Task: estimate the PET-MAD-S 1.6 (machine-learned potential) result for Nb6VAl (Pm-3).
Answer: cell volume per atom 17.5 Å³ per atom

Task: estimate the GGA-PBEsol result for GaSbAs2 (R-3m).
Answer: cell volume per atom 21.1 Å³ per atom

Task: estimate the PET-OMat-S (machine-learned potential) result for FeCu2In4 (I4/mmm) (remark: not the ground state).
Answer: cell volume per atom 18.6 Å³ per atom

Task: estimate the HSE06 result for InGa2Al3Sb6 (P3m1).
Answer: cell volume per atom 30.1 Å³ per atom

Task: estimate the HSE06 result for CsK2ScP2O8 (P-3m1) (+2.4% axial strain in the [11-20] direction).
Answer: cell volume per atom 15.1 Å³ per atom
Experiment gives unstrained CsK2ScP2O8 (P-3m1) a volume of 14.72 Å³/atom (293 K, diffraction).

Q: What does GAM give for AgAsO3 (C2/m)?
A: The cell volume per atom is 13.0 Å³ per atom.
In experiments on AgAsO3 (Pca21), the volume is 13.57 Å³/atom (diffraction).

Task: estimate the r2SCAN+D4 result for Cs2ThI2Br4 (C2/m).
Answer: cell volume per atom 42.1 Å³ per atom

Q: What does vdW-DF3-opt2 give for Zr5Ni3 (P4/mmm)?
A: The cell volume per atom is 17.7 Å³ per atom.

Q: What does r²SCAN give for CdO (R3m) (+2% axial strain in the [0001] direction)?
A: The cell volume per atom is 16.4 Å³ per atom.
When unstrained CdO (Fm-3m) is measured, the volume is 12.94 Å³/atom (diffraction).

Q: What does MACE-MPA-0+D3(BJ) (machine-learned potential) give for Cd3ZnHgSe3Te2 (Cm)?
A: The cell volume per atom is 29.9 Å³ per atom.

Q: What does vdW-DF3-opt1 give for matlockite-type PbFBr?
A: The cell volume per atom is 21.8 Å³ per atom.
As measured, it has a volume of 22.10 Å³/atom (diffraction).

Q: What does r2SCAN+SOC give for SnGeSi6 (Pm)?
A: The cell volume per atom is 22.0 Å³ per atom.

Task: estimate the rVV10 result for TaIn2F8 (C2/m).
Answer: cell volume per atom 16.4 Å³ per atom

Q: What does vdW-DF3-opt1 give for PdNiAgIn2 (P3m1) (external pressure of 8 GPa)?
A: The cell volume per atom is 16.8 Å³ per atom.

Task: estimate the r²SCAN result for SrPbF6 (P312).
Answer: cell volume per atom 18.1 Å³ per atom
When SrPbF6 (P42/mmc) is measured, the volume is 15.20 Å³/atom (diffraction).

Task: estimate the r²SCAN result for CaScCu2Pb2 (P-3m1) (+1% biaxial strain in the (0001) plane).
Answer: cell volume per atom 22.3 Å³ per atom

Q: What does MACE-MPA-0 (machine-learned potential) give for Sc4Zr2In2ON (I4/mmm)?
A: The cell volume per atom is 18.1 Å³ per atom.

Q: What does GGA-PBEsol give for SrCaPt2Ga (Imm2)?
A: The cell volume per atom is 21.9 Å³ per atom.

Q: What does LDA give for SrMgSe2 (R-3m) (under biaxial strain of +0.5% in the (0001) plane)?
A: The cell volume per atom is 24.1 Å³ per atom.

Task: estimate the LDA result for Ca3CoC4 (C2/m).
Answer: cell volume per atom 14.4 Å³ per atom

Q: What does HSE06 give for BaPtAu4 (Cmmm)?
A: The cell volume per atom is 21.6 Å³ per atom.

Task: estimate the r²SCAN result for Cd3SnSeTe3 (P4/mmm).
Answer: cell volume per atom 27.9 Å³ per atom

Q: What does PET-OMat-S (machine-learned potential) give for ScInN2 (C2/m)?
A: The cell volume per atom is 12.3 Å³ per atom.

Task: estimate the r2SCAN+SOC result for Ta2Co (I4/mcm).
Answer: cell volume per atom 15.3 Å³ per atom
In the lab, it shows a volume of 15.49 Å³/atom (diffraction).

Q: What does r²SCAN give for Cs2Te (Fm-3m)?
A: The cell volume per atom is 60.1 Å³ per atom.

Task: estimate the WC result for Ba3Cd3SbAs2H3 (R3).
Answer: cell volume per atom 23.3 Å³ per atom

Task: estimate the MACE-MPA-0 (machine-learned potential) result for Ag3GaP2O8 (C2/m).
Answer: cell volume per atom 12.5 Å³ per atom

Task: estimate the GGA-PBEsol result for wulfenite (PbMoO4).
Answer: cell volume per atom 14.7 Å³ per atom
As measured, PbMoO4 (I41/a) has a volume of 14.90 Å³/atom (diffraction).

Q: What does GGA-PBEsol give for AlGa2PAs2 (I-4m2) (+3% uniaxial strain along [100])?
A: The cell volume per atom is 22.2 Å³ per atom.

Q: What does r²SCAN give for HfSi5C6 (R3) (under biaxial strain of -1.5% in the (0001) plane)?
A: The cell volume per atom is 10.9 Å³ per atom.

Q: What does r²SCAN give for Mg2ZnPb3Se3Te3 (P31m)?
A: The cell volume per atom is 31.1 Å³ per atom.

Task: estimate the PET-OMat-S (machine-learned potential) result for Cu3Au-type VPt3 (-2% axial strain in the [111] direction).
Answer: cell volume per atom 14.9 Å³ per atom
As measured, unstrained VPt3 (Pm-3m) has a volume of 14.59 Å³/atom (diffraction).